Within TASK, a P_{O} center (3-fold site) in cubic Bi₁₂SnO₂₀ in No. 197 (1 out of 20) is found to have a calculated width of the largest electronic gap close to EF of 1.720 eV and a calculated HOMO-LUMO energy gap ΔEHL of 0.909 eV. In experiments on undoped Bi12SnO20 (I23), the band gap is 2.86 eV (powder, 295 K, diffuse reflectance).
Within LC-ωPBE, Sr substituting for Zr in orthorhombic CaZrO3 in Pnma (1 in 8) (remark: doubtful) is found to have a calculated width of the largest electronic gap close to EF of 7.768 eV.
Within mBJ, orthorhombic Ta₂O₅ in No. 59 is found to have a calculated width of the largest electronic gap close to EF of 3.758 eV and a calculated HOMO-LUMO energy gap ΔEHL of 3.758 eV. As measured, Ta2O5 (phase not stated) has a band gap of 4.0 eV (approximate).
A K_{Na} center in monoclinic Cs₂NaLi₃As₂ in No. 6 (1 out of 4) was studied in HSE06, where its calculated width of the largest electronic gap close to EF equals 1.109 eV and its calculated HOMO-LUMO energy gap ΔEHL equals 1.109 eV.
Within r²SCAN, triclinic HgTeO₃ in No. 2 is found to have a calculated width of the largest electronic gap close to EF of 2.615 eV and a calculated HOMO-LUMO energy gap ΔEHL of 2.615 eV.
Within HSE06, an As_{S} center in rhombohedral HgIn₄P₄S in No. 160 (1 out of 4) (remark: doubtful: a missing or small moment may come from starting with too little spin, or none) is found to have a calculated width of the largest electronic gap close to EF of 0.954 eV, a net spin magnetisation per cell of 0.000 μ_B and a largest single-site spin moment (m_max) of 0.000 μ_B.
Ba2NCl in R-3m was studied in HSE06, where its calculated width of the largest electronic gap close to EF equals 1.945 eV and its calculated HOMO-LUMO energy gap ΔEHL equals 1.945 eV.
Within N12-SX, a Ge_{Mo} center in monoclinic ZnMoO₄ in No. 13 (1 out of 4) is found to have a calculated width of the largest electronic gap close to EF of 2.404 eV, a calculated HOMO-LUMO energy gap ΔEHL of 2.404 eV, a net spin magnetisation per cell of 2 μ_B and a largest single-site spin moment (m_max) of 0.753 μ_B. When undoped ZnMoO4 (wolframite, P2/c) is measured, the band gap is 3.22 eV.
Within r²SCAN, a Te_{Ta} center (site 2 of 2) in hexagonal SrTa₄O₁₁ in No. 182 (1 out of 8) (remark: doubtful) is found to have a calculated width of the largest electronic gap close to EF of 1.599 eV.
Within HSE06+D3(BJ), an Y_{Ti} center in 1T-TiS₂ (1 out of 9) is found to have a calculated width of the largest electronic gap close to EF of 0.788 eV and a calculated HOMO-LUMO energy gap ΔEHL of 0.000 eV. In experiments on undoped TiS2 (C6 (CdI2 type), P-3m1), the optical gap is 0.7 eV (298 K, near-stoichiometric, slightly Ti-rich).
Within HSE06, an Al_{Co} center in rutile-like CoC₄N₆ (1 out of 4) (remark: doubtful) is found to have a calculated width of the largest electronic gap close to EF of 1.425 eV.
Within GW (G0W0@r2SCAN), high-pressure delta-V₂O₅ is found to have a calculated width of the largest electronic gap close to EF of 2.503 eV and a calculated HOMO-LUMO energy gap ΔEHL of 2.503 eV. In the lab, V2O5 (Pmmn) shows a band gap of 2.34 eV.
Within r2SCAN50, a Mn_{In} center in rhombohedral InGaZnO₄ in No. 160 (1 out of 7) (remark: doubtful) is found to have a calculated width of the largest electronic gap close to EF of 6.226 eV. In experiments on undoped InGaZnO4 (R-3m), the band gap is 3.27 eV (powder, optical gap).
A Cd_{Y} center in monoclinic Y₂C₃N₆ in No. 12 (1 out of 8) was studied in HISS (remark: doubtful: the cell isn't fully relaxed), where its calculated width of the largest electronic gap close to EF equals 2.784 eV, its calculated HOMO-LUMO energy gap ΔEHL equals 1.325 eV, its net spin magnetisation per cell equals 1 μ_B and its largest single-site spin moment (m_max) equals 0.259 μ_B.
trigonal GaAl₇Sb₈ in No. 156 was studied in HSE06, where its calculated width of the largest electronic gap close to EF equals 1.222 eV and its calculated HOMO-LUMO energy gap ΔEHL equals 1.222 eV.
Within r2SCAN0, a Se_{S} center (next to 3 Mg and 1 Zn) in orthorhombic Mg₂Zn₃S₅ in No. 44 (1 out of 15) is found to have a calculated width of the largest electronic gap close to EF of 4.646 eV and a calculated HOMO-LUMO energy gap ΔEHL of 4.646 eV.
Within DD-RSH-CAM, tetragonal Ag₂ZnSiTe₄ in No. 121 is found to have a calculated width of the largest electronic gap close to EF of 1.029 eV and a calculated HOMO-LUMO energy gap ΔEHL of 1.029 eV.
Within r2SCANh, a Br_{O} center (site 1 of 3) in beta-Y₂Si₂O₇ in No. 12 (1 out of 21) is found to have a calculated width of the largest electronic gap close to EF of 4.454 eV, a calculated HOMO-LUMO energy gap ΔEHL of 0.959 eV, a net spin magnetisation per cell of 1 μ_B and a largest single-site spin moment (m_max) of 0.139 μ_B.
Within DSH, orthorhombic MgInBr₃ in No. 62 is found to have a calculated width of the largest electronic gap close to EF of 3.359 eV and a calculated HOMO-LUMO energy gap ΔEHL of 3.359 eV.
Within SOGGA11, a S_{C} center (site 6 of 7) in 21R-SiC (doped with 4.76% sulfur) (remark: doubtful) is found to have a calculated width of the largest electronic gap close to EF of 1.140 eV. Experiment gives undoped SiC (21R, R3m) a band gap of 2.86 eV (4.2 K, indirect, exciton gap (exciton binding energy not added)).
Within HSE06, a Sc_{Zn} center in chalcopyrite ZnSiP₂ in No. 122 (1 out of 8) (remark: doubtful: the moment doesn't fit the electron count, so bands are partly filled on this k-mesh) is found to have a calculated width of the largest electronic gap close to EF of 1.588 eV, a calculated HOMO-LUMO energy gap ΔEHL of 0.000 eV, a net spin magnetisation per cell of 0.747 μ_B and a largest single-site spin moment (m_max) of 0.294 μ_B. When undoped ZnSiP2 (chalcopyrite, I-42d) is measured, the band gap is 2.07 eV (pseudodirect).
Within HSE06, a neutral Cl-on-S antisite in K2SCl6 in Fm-3m (36-atom cell) (remark: doubtful) is found to have a calculated width of the largest electronic gap close to EF of 0.690 eV.
Within r2SCAN+rVV10, triclinic Mg₄Al₈Ti₄SO₂₃ in No. 1 is found to have a calculated width of the largest electronic gap close to EF of 2.767 eV and a calculated HOMO-LUMO energy gap ΔEHL of 2.767 eV.
Within HISS, a V_{Te} (q = 0) center (site 4 of 4) in a sheet of Ga₆Te₄SeS (supercell of 60 atoms) is found to have a calculated width of the largest electronic gap close to EF of 1.802 eV and a calculated HOMO-LUMO energy gap ΔEHL of 1.802 eV.
Within GW (G0W0@r2SCAN), a Ge_{Bi} center in monoclinic Bi₂SSe₂ in No. 12 (1 out of 14) (remark: doubtful) is found to have a calculated width of the largest electronic gap close to EF of 0.258 eV.
A Cd_{In} center in orthorhombic BaCu₃InS₄ in No. 40 (1 out of 4) was studied in HSE06, where its calculated width of the largest electronic gap close to EF equals 1.867 eV and its calculated HOMO-LUMO energy gap ΔEHL equals 0.000 eV. When undoped BaCu3InS4 (Ama2) is measured, the band gap is 2.02 eV (UV-vis diffuse reflectance).
orthorhombic Ca₃MgO₄ in No. 65 was studied in GW (G0W0@PBEsol), where its calculated width of the largest electronic gap close to EF equals 5.891 eV and its calculated HOMO-LUMO energy gap ΔEHL equals 5.891 eV.
A Bi_{Se} center in monoclinic ZrSe₂ in No. 12 (1 out of 24) was studied in r2SCAN+D3(BJ)-ATM, where its calculated width of the largest electronic gap close to EF equals 0.262 eV and its calculated HOMO-LUMO energy gap ΔEHL equals 0.000 eV. Measurements on undoped ZrSe2 (C6 (CdI2 type), P-3m1) find an optical gap of 1.2 eV (298 K).
Within evGW0@r2SCAN, an Al_{In} center in orthorhombic InGaBAs₃ in No. 44 (1 out of 5) is found to have a calculated width of the largest electronic gap close to EF of 0.707 eV and a calculated HOMO-LUMO energy gap ΔEHL of 0.707 eV.
Within HSE06, a Rb_{Fr} center in cubic Fr₂MoAgBr₆ in No. 225 (1 out of 8) is found to have a calculated width of the largest electronic gap close to EF of 2.126 eV, a calculated HOMO-LUMO energy gap ΔEHL of 2.126 eV, a net spin magnetisation per cell of 12 μ_B and a largest single-site spin moment (m_max) of 2.575 μ_B.
Within HSE06, a P_{Ga} (q = 0) center in trigonal GaAl₃PAs₃ in No. 156 (supercell of 32 atoms) is found to have a calculated width of the largest electronic gap close to EF of 0.285 eV and a calculated HOMO-LUMO energy gap ΔEHL of 0.285 eV.
Within HISS, a Cl_{Se} center in tetragonal GaPSe₄ in No. 112 (1 out of 32) is found to have a calculated width of the largest electronic gap close to EF of 1.460 eV, a calculated HOMO-LUMO energy gap ΔEHL of 1.460 eV, a net spin magnetisation per cell of 1 μ_B and a largest single-site spin moment (m_max) of 0.233 μ_B.